Computed values

a learned potential, on a structure that the potential relaxed and DFT didn't predicts that BFeTa in P$\bar{6}$2m has a MLIP-relaxed volume (no DFT relaxation) of 10.86 Å³ per atom, an E$_{f}$ (MLIP energy and geometry, not DFT-relaxed) of -0.572 eV per atom and a MLIP energy above competing phases (MLIP-relaxed structure, no DFT relaxation) of 7 meV atom⁻¹.
r²SCAN+U+rVV10 predicts that CoNiO$_{5}$Sn in P$\bar{1}$ has a computed min. direct gap of 0.60 eV.
r2SCAN gives the (100) surface of Ti2TcO6 in P2/m a surface energy of 1.0 J/m².
r²SCAN+U gives Ni$_{3}$O$_{8}$Sb$_{2}$ in Cm a maximum local magnetic moment of 1.65 Bohr magnetons, a magnetization of 0.00 T and a magnetic energy difference ΔE = E$_{other}$ − E$_{FM}$ (lowest-energy other order) of -9 meV per magnetic atom.
r2SCAN gives C$_{2}$Ga$_{2}$Mn$_{3}$Mo in P3m1 (remark: the magnetic order is undecided) a maximum local magnetic moment of 2.39 Bohr magnetons, a magnetization of 0.00 T, an absolute value of the spin polarization at E$_{F}$ of 0.00 % and a magnetic energy difference ΔE = E$_{other}$ − E$_{FM}$ (lowest-energy other order) of -14 meV per magnetic atom.
Experiment gives C (diamond, Fd-3m) a formation enthalpy of 1.88 kJ/mol (298 K, relative to graphite). r²SCAN+rVV10 predicts that rhombohedral graphite (C) in R-3m (no spin) has an E$_{f}$ of 0.0 eV per atom.
r²SCAN+rVV10 gives O$_{6}$SnTi$_{2}$ in P$\bar{4}$2$_{1}$m a theoretical density of 5.26 g/cm^3, an energy relative to competing phases of 17 meV atom⁻¹ and a crystal binding energy relative to isolated atoms of 6.26 eV per atom.
r2SCAN predicts that BaCl$_{2}$ in I4$_{1}$/amd has an electronic part of the relative permittivity at the r²SCAN level of 2.25.
r2SCAN gives Ag$_{4}$GaO$_{6}$V in Pmn2$_{1}$ a computed min. direct gap of 0.56 eV.
When NaSbO3 (R-3) is measured, the volume is 12.92 Å³/atom (diffraction). r2SCAN predicts that ilmenite NaSbO3 in R-3 has a mean atomic volume of 13 Å³ per atom.
r2SCAN gives ILiO$_{6}$Sr$_{2}$ in I4/m an E$_{f}$ of -2.0 eV per atom.
HSE06 predicts that BrCrSe in P$\bar{3}$m1 has a computed energy band gap of 1.6 eV.
r2SCAN gives ordered In$_{0.25}$Al$_{0.75}$P in P$\bar{4}$3m a net magnetic moment μ of 0.0 μ_B/atom.
r2SCAN gives Ca$_{3}$Sb in Cmcm (remark: the magnetic order is undecided) a maximum local magnetic moment of 0.11 Bohr magnetons and a magnetization of 0.00 T.
r2SCAN predicts that FeGaTi in Pnma has an E$_{f}$ of -0.3 eV per atom.
r2SCAN predicts that AlLu$_{2}$Ni$_{9}$ in Cmmm has an E$_{f}$ of -0.4 eV per atom.